Computed values

r2SCAN predicts that Al₄As₄InSb (space group I4̄m2) has a polycrystalline shear wave velocity of 2.997 km s⁻¹ and a θD from elastic constants of 338.5 K.
HSE12 predicts that BaCuSi (space group P6₃/mmc) has an average DOS within approximately ±0.2 eV of the Fermi level of 0.405 states/eV per atom.
LDA gives AlCoRu (space group P3m1) a magnetization M of 0.45 μB per atom.
Experimentally, unstrained UAu2 (P6/mmm) has an ordered moment of 1 μB (for U, 2 K, magnetometry and neutron diffraction). r2SCAN gives UAu2 (space group Cmmm) (+2% biaxial strain in the (001) plane) an average DOS within approximately ±0.4 eV of the Fermi level of 0.875 states/eV per atom, a maximum atom-resolved spin moment of 2.713 μ_B, an energy difference ΔE with respect to the unstrained lattice of 12.67 meV atom⁻¹ and a mean in-plane normal stress in the tension-positive convention of 4.790 GPa.
PBEsol gives Cu₂Lu₃MgRh₃ (space group Amm2) an average DOS within approximately ±0.2 eV of the Fermi level of 0.419 states/eV per atom.
PET-OMat-S (machine-learned potential) gives AsAu₅Ti (space group P4/mmm) an E_form of -0.06 eV per atom.
HSE06 predicts that Bi₂S₄Sb (space group Imma) (-2% [100] uniaxial strain) has a calculated band gap Eg of 0.00 eV.
HSE06 gives Al₃GeSc₂Si (space group P1̄) (biaxial ε∥ = +1.5%, (001) plane) an average DOS within approximately ±0.4 eV of the Fermi level of 0.254 states/eV per atom.
PBEsol+D3 gives Al₃As₂In₃P₄ (space group P3m1) (+3% biaxial (0001) strain at constant perpendicular cell length) a harmonic mean of the directional hole effective masses of 0.187 m₀.
rVV10 gives CH₂ClI (space group Pna2₁) a calculated band gap Eg of 3.11 eV.
r2SCAN predicts that ZnIn3AsTe4 (space group P1) (P1 order with 44% unlike pairs) has an electron band mass of 0.10 m₀.
vdW-DF3-opt1 predicts that NbPtSi₃Ti (space group Amm2) has an average DOS within approximately ±0.2 eV of the Fermi level of 0.486 states/eV per atom.